First-principles data

r²SCAN gives Hf3CuBi (C2/m) an E_f of -0.13 eV per atom.
r2SCAN+rVV10 predicts that C9H15BN8 (P-1) has a number of 2p electrons per nitrogen atom in filled states of 3.4 and a mean energy of the filled nitrogen 2p states measured from the valence band edge of -3.93 eV.
r²SCAN gives ScHfInAl (P4mm) a DOS at the Fermi level of 0.67 per eV per atom.
r²SCAN gives YCr3Fe9 (Imm2) a computed energy gap of 0.00 eV.
r2SCAN+U predicts that Na4FeO3 (P21/c) has a computed energy gap of 1.97 eV.
r²SCAN gives TiVMoIr (F-43m) an unscreened plasma energy of the conduction electrons of 2.89 eV, a lowest bulk plasmon energy of 13.94 eV, a quasi-static Q_LSPR (−ε_1/ε_2) at 633 nm of 0.08, a solar absorptivity of the opaque material of 35 %, a visible light transmittance of a 10 nm film of 12 % and a mean interband ε″ (800–2500 nm) of 56.
r²SCAN predicts that CaNbO4 (P-1) has an E(VB) − E(VB−1) of 0.45 eV.
HSE06 gives Rb2NaZrOF5 (I4mm) a computed energy gap of 6.93 eV.
r²SCAN gives Hf5Ru4Au (P4/mmm) a 5d-projected local density of states at the Fermi level per eV per hafnium atom of 0.37, a 4d-projected local density of states at the Fermi level per eV per ruthenium atom of 0.15 and a 5d-projected local density of states at the Fermi level per eV per gold atom of 0.11.
r²SCAN gives CrRhIr2 (Amm2) an avg. Bader charge (Cr) of 1.09 e, an avg. Bader charge (Rh) of -0.19 e and an avg. Bader charge (Ir) of -0.45 e.
r²SCAN predicts that Sc2Rh5SnSi2 (P4/mbm) has a position of the reflectivity dip of 420 nm and a reflectivity at the dip of 42 %.
r²SCAN predicts that Mg3In2Sn (P4/mmm) has a shear modulus of 18.5 GPa, a Young's modulus E of 49.3 GPa, a Poisson ratio of 0.33, a density ρ of 5.09 g cm⁻³, a bulk modulus B of 48.5 GPa and a universal anisotropy index A^U of 0.33.
r2SCAN+rVV10 predicts that CsCl-type DySb (remark: elastically unstable) has an elastic tensor component C11 of 92.7 GPa, an elastic tensor component C12 of 61.8 GPa and an elastic tensor component C44 of -39.3 GPa.
r2SCAN+rVV10 shifted to the HSE06 gap gives C7H4Cl4FGaO (P21/m) a direct-transition absorption onset at α = 1 × 10⁴ cm⁻¹ of 3.78 eV, a computed optical absorption onset relative to E_g of 0.07 eV, a direct-transition absorption onset at α = 10 × 10⁴ cm⁻¹ of 3.80 eV, a direct-transition absorption coefficient α(589 nm) of 0.00 per μm and an ideal solar conversion efficiency of a 0.5 micron thick PV cell without phonon-assisted absorption of 0.3 %.
r2SCAN+U gives Rb3Pu(PO4)2 (C2/m) an onset of opposite-spin states below the top of the valence band of 2.09 eV and a spin splitting between the conduction band edges of 1.13 eV.
r2SCAN+rVV10 gives CsK2In3Br6 (C2/m) a volume of 33.6 Å3/atom.
HSE06 gives K3BeZr6Cl15 (C2/c) a computed energy gap of 1.60 eV.
r2SCAN+rVV10 predicts that RbThTe2Cl (P21/m) has a modulus of the thorium nuclear quadrupole coupling e²Qq/h of 634 MHz, a highest NQR transition frequency for Th of 168 MHz, an electric field gradient V_zz at Cl of 3.09 ×10²¹ V/m², a chlorine electric field gradient (EFG) asymmetry parameter of 0.14, a modulus of the chlorine nuclear quadrupole coupling e²Qq/h of 6.10 MHz and a highest NQR transition frequency for Cl of 3.06 MHz.
r2SCAN+U+rVV10 predicts that népouite (Ni3Si2O5(OH)4) (P31m) has a Curie point of 11 K, a molecular-field ordering temperature of 37 K, a θ_CW of 37 K and a bandwidth of the spin-wave dispersion of 15 meV.
r2SCAN+rVV10 predicts that RaAsF (Cmcm) has a position of the reflectivity dip of 540 nm and a reflectivity at the dip of 10 %.
HSE06 gives SrMn3O(PO4)3 (P21/m) a computed energy gap of 2.42 eV.
r2SCAN+rVV10 predicts that Cs2Mg(SCN)4·2H2O (C2/c) has an avg. Bader charge (Cs) of 0.86 e, an avg. Bader charge (Mg) of 1.78 e, an avg. Bader charge (C) of 0.50 e, an avg. Bader charge (O) of -1.26 e, an avg. Bader charge (N) of -1.50 e and an avg. Bader charge (H) of 0.61 e.
r²SCAN predicts that Nb2NiGe (P21/m) has a Drude plasma frequency of 3.23 eV, a root-mean-square Fermi velocity of 2.79 ×10⁵ m/s, a ρ·λ of 14.7 ×10⁻¹⁶ Ω m², a minimum plasma frequency of 2.69 eV, a largest principal value of ω_p of 4.06 eV and a ρλ product along the best axis of 9.62 ×10⁻¹⁶ Ω m².
r²SCAN predicts that Ca2EuRuO6 (Pc) has an E above hull of 2 meV per atom, a cohesive energy (E_coh) of 5.52 eV per atom and a density ρ of 5.54 g cm⁻³.
r²SCAN predicts that NbCoRhGa (F-43m) has an E_f of -0.49 eV per atom.
r2SCAN shifted to the HSE06 gap predicts that NaB13C2 (Imma) has a direct-transition absorption onset at α = 1 × 10⁴ cm⁻¹ of 3.75 eV, a computed optical absorption onset relative to E_g of 0.37 eV, a direct-transition absorption onset at α = 10 × 10⁴ cm⁻¹ of 4.41 eV, a direct-transition absorption coefficient α(589 nm) of 0.00 per μm and an ideal solar conversion efficiency of a 0.5 micron thick PV cell without phonon-assisted absorption of 0.4 %.
r²SCAN gives MoNi6Al (P4/mmm) a spectral width of the hyperbolic regime of 0.00 eV and a mean interband ε″ (800–2500 nm) of 53.
r²SCAN gives Tb2Ni2Sn (Immm) an avg. Bader charge (Tb) of 1.42 e, an avg. Bader charge (Ni) of -0.96 e and an avg. Bader charge (Sn) of -0.92 e.
r2SCAN+rVV10 predicts that Ruddlesden–Popper Cs2SnI2Cl2 has a mean energy of the filled iodine 5p states measured from the valence band edge of -2.10 eV, a number of 3p electrons per chlorine atom in filled states of 5.6 and a mean energy of the filled chlorine 3p states measured from the valence band edge of -3.82 eV.
r²SCAN gives MgCO3 (Pnma) a K_0 of 112 GPa. In the lab, MgCO3 (calcite-type rhombohedral, R-3c) shows a bulk modulus of 108 GPa (300 K, powder XRD in diamond-anvil cell).
r²SCAN predicts that V2NiPd3 (Pmm2) has a Drude plasma frequency of 3.17 eV, a root-mean-square Fermi velocity of 2.96 ×10⁵ m/s, a ρ·λ of 16.2 ×10⁻¹⁶ Ω m², a minimum plasma frequency of 2.50 eV, a largest principal value of ω_p of 3.61 eV and a ρλ product along the best axis of 13.9 ×10⁻¹⁶ Ω m².
r2SCAN+rVV10 predicts that Nb2PtSe6 (C2/m) has an elastic tensor component C44 of 20.9 GPa, an elastic tensor component C55 of 15.7 GPa, an elastic tensor component C66 of 10.9 GPa, an elastic tensor component C15 of 4.4 GPa, an elastic tensor component C25 of 2.1 GPa and an elastic tensor component C35 of 13.3 GPa.